Simulation summary

According to r²SCAN+D4, Li2AgBi (F-43m) (+1.5% uniaxial strain along [001], other dimensions held) has a density of states within about 0.2 eV of the Fermi level of 0.022 states/eV per atom. According to PBE+U, SrCa2Co2O6 (No. 139) has an energy of formation of -2.4 eV per atom. At the PBE level, WVS4 (No. 187) (-1% uniaxial strain along [1-100]) shows a density of states within about 0.2 eV of the Fermi level of 0.281 states/eV per atom, a spin polarisation near the Fermi level of -38.04 % and a largest spin moment on one atom of 0.792 μB. At the GW (G₀W₀@PBE) level, cubic barium titanate (+5.4% shear strain between [001] and [110]) shows a calculated smallest direct gap of 2.872 eV. Experimentally, unstrained BaTiO3 (Pm-3m) has a band gap of 3.41 eV (thermal gap from high-temperature equilibrium conductivity (above 600 C), conductivity minimum vs PO2). According to PET-OMat-S (machine-learned potential), B4N3P (No. 156) has a volume of 7 Å³ per atom. At the PBEsol level, VZr (Pm-3m) (+2.4% uniaxial strain along [001], other dimensions held) shows a calculated band gap of 0.0 eV. At the PBE level, Zr2Ge2TeO (P4mm) (remark: doubtful) shows a density of states within about 0.2 eV of the Fermi level of 0.168 states/eV per atom. At the PBE level, HgSiNP (No. 156) shows a volume of 18 Å³ per atom. According to PBE, SnZnGe2N4 (No. 8) (remark: doubtful: it includes the strain energy of another functional's geometry) has an energy of formation of 0.3 eV per atom. At the PBE level, NbWAl10 (No. 149) (-0.75% biaxial strain in the (0001) plane) shows a lattice constant a of 4.919 Å, a lattice constant c of 9.010 Å, a density of 4.806 g/cm³, a mean distance to the nearest neighbour of 2.774 Å, a shortest distance from Nb to its first shell of neighbours of 2.806 Å and a longest distance from Nb to its first shell of neighbours of 2.840 Å. At the PET-OMAD-S+D3(BJ) (machine-learned potential) level, In5Al3N4P4 (No. 156) (+3% biaxial strain in the (0001) plane, other dimensions held) shows an energy relative to the unstrained cell of 20.07 meV/atom and a mean in-plane stress, positive in tension of 5.627 GPa. At the PET-OMat-S (machine-learned potential) level, Mn2GaAl2Si (P4mm) shows a volume of 14 Å³ per atom. According to EAM (force field), CoNi2Cu (No. 12) (+2% biaxial strain in the (001) plane) has an energy relative to the unstrained cell of 6.346 meV/atom and a mean in-plane stress, positive in tension of 4.293 GPa. At the PET-OMat-S (machine-learned potential) level, cadmium sulfide (No. 194) (+2% biaxial strain in the (11-20) plane) shows a volume of 22 Å³ per atom. Measurements on unstrained CdS (F-43m) find a volume of 24.81 Å³/atom (diffraction). At the PBEsol level, SrCd2As2 (P-3m1) (+1% uniaxial strain along [1-100]) shows a lowest optical phonon at the zone centre (negative if imaginary) of 60.79 cm⁻¹. According to LDA, CsRbBi2F8 (No. 10) (+1% biaxial strain in the (010) plane, other dimensions held) has a calculated smallest direct gap of 4.455 eV. At the HSE06@PBE level, Rb2Mg2SbBi (No. 99) (on the lattice of K2Mg2SbBi) shows a calculated smallest direct gap of 1.551 eV. At the PBE+U level, GdPdIn4 (P21/m) shows a largest spin moment on one atom of 6.950 μB. At the rSCAN level, monoclinic wolframite scandium niobate (-2% biaxial strain in the (001) plane) shows an energy relative to the unstrained cell of 9.755 meV/atom and a mean in-plane stress, positive in tension of -6.447 GPa. At the MS2 level, a 2D sheet of boron nitride (+1.5% biaxial strain in its plane) shows a lowest optical phonon at the zone centre (negative if imaginary) of 816.2 cm⁻¹. At the PBEsol level, zinc blende gallium bismuthide (No. 216) (+0.8% uniaxial strain along [001]) shows a volume of 32 Å³ per atom. At the LDA level, Mg3PH3 (No. 221) shows an energy of formation of -0.2 eV per atom. According to MACE-MPA-0 (machine-learned potential), Y2InGaO6 (No. 187) has an energy of formation of -2.8 eV per atom. At the LDA level, HfTiW2Mo2 (No. 44) shows a volume of 17 Å³ per atom. At the PET-OMat-S+D3(BJ) (machine-learned potential) level, MgCdSn2As4 (I-4) shows an energy of formation of -0.2 eV per atom. At the r2SCAN level, LuCoGa5 (P4/mmm) (-1% uniaxial strain along [001]) shows a density of states within about 0.2 eV of the Fermi level of 0.254 states/eV per atom, an energy relative to the unstrained cell of 0.850 meV/atom and a uniaxial stress, positive in tension of -1.655 GPa. At the GLLB-SC level, a sheet of WMoS4 shows a calculated band gap of 2.5 eV. According to B3LYP, α-VSO5 (P4/n) (spins ferromagnetic) has a calculated band gap of 3.6 eV. At the PBEsol level, Sc2InAl2N5 (C2/c) shows an energy of formation of -1.3 eV per atom. According to PBE, GaF3 (R-3c) (on the lattice of AlF3) has a lowest optical phonon at the zone centre (negative if imaginary) of 149.8 cm⁻¹, a mean electronic relative permittivity of 2.370, a long-wavelength refractive index (mean over directions) of 1.539 and a birefringence (extraordinary less ordinary index) of -0.008. In the lab, unstrained GaF3 (R-3c) shows a refractive index of 1.457 (at 589 nm). According to PBEsol, LaYCo4Cu4As4 (No. 6) has a density of states within about 0.4 eV of the Fermi level of 0.803 states/eV per atom, a spin polarisation near the Fermi level of -16.98 % and a largest spin moment on one atom of 0.786 μB. According to PBE, TaNb (No. 129) has a volume of 18 Å³ per atom.